{"formula": "Al2CTe", "sg": "R3m", "xc": "r²SCAN", "computed widest DOS gap near the Fermi level E_F [eV]": 0.477, "computed occupied-unoccupied gap [eV]": 0.134}
{"formula": "TaMoS2Te2", "sg": "P3m1", "case": "Bi_Te center (next to 3 Mo), dopant: Bi, 25%", "xc": "PBE+D3(BJ)", "unit-cell parameter a [Å]": 3.381, "lattice constant c [Å]": 12.88, "average distance from the impurity site to the 3 nearest atoms [Å]": 2.977, "lattice volume change on a per-atom basis [%]": 0.228}
{"formula": "In3Ga3Se4Te2", "sg": "Cm", "case": "sheet, 2 layers", "xc": "revPBE+D3(BJ)", "remark": "doubtful", "ionization potential (IP) [eV]": 5.20}
{"formula": "MoN", "sg": "P63/mmc", "case": "neutral N interstitial, 32-atom cell", "xc": "PBE", "max. displacement of host atoms [Å]": 0.780}
{"formula": "chalcopyrite copper gallium disulfide", "case": "neutral V_Cu center, 32-atom supercell, elemental reference states", "xc": "r²SCAN", "formation energy [eV]": 0.89}
{"formula": "AgGaNBr", "sg": "R3m", "case": "(11-20) surface, thickness t = 6.7 Å", "xc": "HSE06", "ionization potential (IP) [eV]": 6.42}
{"formula": "NaSbO2", "sg": "C2/c", "case": "(110) surface, 9.2 Å film", "xc": "SCAN", "ionization potential (IP) [eV]": 4.21}
{"formula": "Li2NbBiO6", "sg": "R3", "case": "Mo_Nb center, substituted fraction x = 1/4", "xc": "PBE", "remark": "doubtful: the moment doesn't fit the electron count, so bands are partly filled on this k-mesh", "total spin magnetic moment of the cell [Bohr magnetons]": 0.552, "maximum atom-resolved spin moment [Bohr magnetons]": 0.040}
{"formula": "MgZnSiO4", "sg": "Imma", "xc": "PBEsol", "electron effective mass m* [m_e]": 0.34}
{"formula": "LaScTaNbO8", "sg": "Cm", "xc": "SevenNet-l3i5 (machine-learned potential)", "cell volume per atom [A^3/atom]": 14.0}
{"formula": "ordered PtGe0.5Si0.5", "sg": "P2_1/m", "xc": "PET-OMAD-S (machine-learned potential)", "remark": "without LO-TO splitting", "top zone-centre optical mode [cm⁻¹]": 380}
{"formula": "Cd3Hg3Se2STe3", "sg": "Cm", "case": "neutral Te_Hg center (site 2 of 2), periodic cell with 36 atoms", "xc": "PBEsol", "average outward displacement of the defect's nearest neighbors [Å]": 0.098, "max. displacement of host atoms [Å]": 0.307}
{"formula": "ordered WS0.5Se1.5", "sg": "P2/m", "xc": "PBE+D3(BJ)", "formation enthalpy [eV atom⁻¹]": -0.66}
{"formula": "ordered Sn0.5Si0.5O2", "sg": "P-42_1m", "case": "(100) surface, thickness t = 8.9 Å", "xc": "r2SCAN+D3(BJ)-ATM", "remark": "doubtful: it includes the strain energy of another functional's geometry", "γ_surf [J m-2]": 1.32}
{"formula": "tantalum(V) oxide (Ta2O5)", "sg": "Cmmm", "case": "(010) surface, thickness t = 13.1 Å", "xc": "PBE", "conduction band minimum below the vacuum level [eV]": 4.61, "observed": "Ta2O5 (phase not stated): electron affinity = 3.3 eV"}
{"formula": "alpha-AgF2", "sg": "Pbca", "case": "sheet, 1 layer", "xc": "LDA", "work function [eV]": 7.44}
{"formula": "TiGeSi", "sg": "C2/c", "xc": "PBEsol", "formation enthalpy [eV atom⁻¹]": -0.58}
{"formula": "CoCu2", "sg": "I4/mmm", "xc": "RPBE", "remark": "doubtful: it includes the strain energy of another functional's geometry", "formation enthalpy [eV atom⁻¹]": 0.17}
{"formula": "MoSSe", "sg": "P63mc", "case": "sheet, 2 layers", "xc": "LDA", "computed E_g [eV]": 0.84, "observed": "MoSSe (Janus 1H monolayer, P3m1): optical gap = 1.75 eV (monolayer, 77 K, photoluminescence)"}
{"formula": "ordered Hf0.25Zr0.75Se2", "sg": "P-3m1", "case": "sheet, 2-layer-thick film", "xc": "HSE06@PBE", "computed E_g [eV]": 1.11}
{"formula": "alpha-gallium(III) nitride", "case": "C_N center, 1-in-18 doping, with -0.75% equibiaxial strain parallel to (0001)", "xc": "PBEsol", "unit-cell parameter a [Å]": 3.159, "lattice constant c [Å]": 5.234, "average distance from the impurity site to the 4 nearest atoms [Å]": 1.944, "lattice volume change on a per-atom basis [%]": 0.535}
{"formula": "W3S5Se", "case": "neutral W vacancy (next to 5 S and 1 Se) in a sheet, 27-atom cell", "xc": "PBEsol", "remark": "doubtful", "conduction band minimum below the vacuum level [eV]": 5.19}
{"formula": "ordered In0.6Ga0.4P0.6As0.4", "sg": "Cm", "case": "Si_P center (site 3 of 3), substituted fraction x = 1/9", "xc": "PBE", "unit-cell parameter a [Å]": 13.80, "unit-cell edge length b [Å]": 4.135, "lattice constant c [Å]": 10.20, "average distance from the impurity site to the 4 nearest atoms [Å]": 2.522, "lattice volume change on a per-atom basis [%]": 0.396}
{"formula": "Hf", "sg": "P6/mmm", "xc": "LDA", "average DOS within approximately ±0.4 eV of the Fermi level [states/eV per atom]": 0.923}
{"formula": "TiMo7N8", "sg": "P3m1", "case": "P_N center (site 2 of 4), substituted fraction x = 1/16", "xc": "PBE", "average DOS within approximately ±0.4 eV of the Fermi level [states/eV per atom]": 0.458}
{"formula": "2H-tantalum(IV) sulfide", "sg": "P6_3/mmc", "case": "Cl_S center, dopant: Cl, 2.78%", "xc": "PBE+D3(BJ)", "unit-cell parameter a [Å]": 3.300, "lattice constant c [Å]": 11.80, "average distance from the impurity site to the 3 nearest atoms [Å]": 2.571, "lattice volume change on a per-atom basis [%]": 0.502}
{"formula": "molybdenum diphosphide (MoP2)", "sg": "C2/m", "case": "(100) surface, thickness t = 11.1 Å", "xc": "PBE", "remark": "doubtful: it includes the strain energy of another functional's geometry", "γ_surf [J m-2]": 1.52}
{"formula": "Nb4InC3", "sg": "P6_3/mmc", "xc": "PBEsol", "unit-cell parameter a [Å]": 3.137, "lattice constant c [Å]": 24.71}
{"formula": "HfZrO4", "sg": "P21/m", "case": "neutral O vacancy (site 2 of 4), 24-atom cell, from the pure elements", "xc": "PBE", "remark": "doubtful: it includes the strain energy of another functional's geometry", "formation energy [eV]": 5.67}
{"formula": "TaZrSe4", "sg": "C2/c", "xc": "rev-vdW-DF2", "average DOS within approximately ±0.4 eV of the Fermi level [states/eV per atom]": 0.421}
{"formula": "LuNi4P2", "sg": "P42/mnm", "xc": "MACE-MPA-0 (machine-learned potential)", "cell volume per atom [A^3/atom]": 12.7}
{"formula": "δ-gallium(II) selenide", "case": "sheet, 3-layer-thick film", "xc": "r2SCAN+D3(BJ)", "conduction band minimum below the vacuum level [eV]": 3.82, "observed": "GaSe (phase not stated): electron affinity = 3.35 eV"}